Calculated properties

PBEsol predicts that ordered PtGe₀.₅Si₀.₅ (P2₁/m, monoclinic) has an enthalpy of formation of -0.62 eV atom⁻¹. optB88-vdW predicts that RuFe₂Pt (P4/mmm, tetragonal) has a near-Fermi-level density of states (DOS, window half-width ≈ 0.4 eV) of 1.082 states/eV per atom and a max. atomic spin moment ms of 2.444 μ_B. In experiments on CuGaSe2 (chalcopyrite, I-42d) at ambient pressure, the highest zone-centre phonon is 273 cm⁻¹ (single crystal, E mode, Raman). r2SCAN predicts that chalcopyrite CuGaSe₂ (I4̄2d, tetragonal) (pressure: 4 GPa) (remark: without LO-TO splitting) has a top zone-centre optical mode of 265 1/cm. LDA predicts that PtCuSn₂ (P3̄m1, trigonal) has an enthalpy of formation of -0.36 eV atom⁻¹. rev-vdW-DF2 predicts that TaWSe₄ (P6̄m2, hexagonal) (+3% equibiaxial strain in (0001)) has a lattice strain Δd/d0 of the (0001) planes of -1.053 %. LDA predicts that WC-type NbN (P6̄m2, hexagonal) (+0.5% equibiaxial strain in (0001)) has a near-Fermi-level density of states (DOS, window half-width ≈ 0.2 eV) of 0.127 states/eV per atom, an energy relative to the unstrained structure of 1.307 meV/atom and a mean biaxial stress (tension positive) of 3.918 GPa. PBE gives a nanosheet of Ga₂STe₂ an avg. NN distance rNN of 2.651 Å, a thickness between the outermost atoms of 6.594 Å, a unit cell dimension a of 3.841 Å and a Ga-site bond distance averaged over the first neighbor shell of 2.694 Å. HSE06@PBE gives HfZrSi2O8 (I-4m2) (at 12 GPa) a calculated minimum direct band gap of 7.702 eV. When Nb2O5 (H, P2/m) is measured, the highest zone-centre phonon is 995 cm⁻¹ (298 K). r2SCAN predicts that Nb₂O₅ (Pmmn, orthorhombic) (remark: without LO-TO splitting) has a top zone-centre optical mode of 977 1/cm. PBE predicts that TaNb3Bi4 (C2) (remark: doubtful: it includes the strain energy of another functional's geometry) has an enthalpy of formation of 0.39 eV atom⁻¹. optB88-vdW predicts that BaFCl (P4/nmm, tetragonal) has a frequency of the lowest Γ-point optical mode (negative values denote imaginary frequencies) of 80.90 1/cm. When MgTe (P63mc) at ambient pressure is measured, the volume is 32.42 Å³/atom (diffraction). r²SCAN+SOC gives wurtzite MgTe (pressure: 3 GPa) a mean atomic volume of 31.5 Å³/atom. r2SCAN predicts that SrAgFeO₃ (P2/m, monoclinic) has a max. atomic spin moment ms of 2.731 μ_B. PBE+D3(BJ) predicts that LiAuClI (Pmm2) has a calculated bandgap energy of 1.26 eV. PBEsol gives MgBi (P6̄m2, hexagonal) (-1% equibiaxial strain in (0001)) a mean atomic volume of 26.5 Å³/atom. LDA gives a nanosheet of ScSnSbS₄ (remark: doubtful) a VBM depth below vacuum of 5.17 eV.